Calculated properties

Ag1 Fe1 Ga2 Pt4 (P4/mmm) by SCAN+rVV10 (remark: not the ground state) => mean density of states in a window of roughly ±0.2 eV centred on E_F 0.367 states/eV per atom, spin polarization near the Fermi level -38.33 %, highest spin moment of any atom 3.308 μB
Cu2ZnGeSe4 (I-4) by HSE06 => theoretical direct band gap 1.188 eV [observed: band gap = 1.38 eV (powder, diffuse reflectance)]
PtPd3 (Cmmm) by r²SCAN => mean density of states in a window of roughly ±0.2 eV centred on E_F 1.902 states/eV per atom, avg. Fermi velocity v_F 2.717 10⁵ m/s, Hill shear modulus 51.39 GPa, polycrystalline Young's modulus (Hill) 142.4 GPa, Poisson's ratio from the Hill-averaged bulk and shear moduli 0.386, longitudinal sound velocity v_l (polycrystalline) 4.402 km s⁻¹
Hf4 S1 Te1 (Pmma) by r2SCAN-L => theoretical band gap E_g 0.00 eV
Ag2 In1 Mg1 Sr12 (Cmmm) by PBEsol => heat of formation -0.11 eV/atom
O5 Ta2 (Cmmm) by LDA => theoretical band gap E_g 2.06 eV [observed: O5 Ta2 (phase not stated): band gap = 3.9 eV]
Mo1 Si2 V2 (P4/mbm) by PBEsol (remark: without LO-TO splitting) => ω_max(Γ) 490 cm-1
Au2 Cd1 S3 Se1 Si1 (Cm) by PBEsol => bulk modulus B 49 GPa
C2 Ge3 Si3 (Pmm2), -2.4% uniaxial strain along [001] by CHGNet 0.3.0 (machine-learned potential) (remark: doubtful: it relaxed to a cell whose proportions differ from the given one's by over 8%) => atomic volume 15.7 Å3/atom
Co6 Ni1 Pd1 (Pm), Pm order with 56% unlike pairs by PBEsol => heat of formation 0.04 eV/atom
Al1 K2 O6 Ta1 (P4/mmm), P4/mmm order with 67% unlike pairs by HSE06 => theoretical band gap E_g 0.00 eV
Ga2 La1 Pt1 (Cmmm) by HSEsol => mean density of states in a window of roughly ±0.2 eV centred on E_F 0.352 states/eV per atom
F6 Li2 Mo1 (P312), -1% biaxial strain in the (0001) plane by PBEsol => mean density of states in a window of roughly ±0.2 eV centred on E_F 0.862 states/eV per atom, spin polarization near the Fermi level 100 %, highest spin moment of any atom 1.677 μB, strain energy per atom 1.029 meV/atom, mean in-plane stress (negative in compression) -0.927 GPa
Ag3 Ga4 Pt1 (R3) by vdW-DF3-opt2 => atomic volume 16.6 Å3/atom
Os4Au5 (I4/mmm) by r2SCAN+rVV10 => atomic volume 15.8 Å3/atom
C6H4F8N2O6 (P-1), -1.5% uniaxial strain along [100] by LDA => theoretical direct band gap 4.332 eV
CAuClSe (Cmcm) by HSE06+D3 => theoretical direct band gap 3.075 eV, m_h* (harmonic average over directions) 1.151 mₑ
Hf1 Ta1 Zr1 (Imma) by PBEsol => heat of formation 0.27 eV/atom
Ag3 Cs2 Fr1 Sb2 (R-3m) by PBEsol => electron band mass 0.38 mₑ
P1 Ru1 Ta1 (Pnma) by r²SCAN => heat of formation -0.83 eV/atom
Mg1 Pb3 Sn1 Te5 (R3m), R3m order with 29% unlike pairs by r²SCAN => theoretical band gap E_g 0.73 eV
As1 Cs2 Sb1 Sr2 (P4mm) by HSE06 => electron band mass 0.23 mₑ
TaNb3Co4P4 (Pm), at 9 GPa by r²SCAN => longest Ta bond length in the first coordination shell 2.964 Å, change in cell volume -3.183 %
orthorhombic V2O5 (Pmmn), +0.75% shear strain between [010] and [001] by PBEsol => theoretical direct band gap 2.040 eV [observed: unstrained V2O5 (Pmmn): smallest direct gap = 2.3 eV (powder, diffuse reflectance)]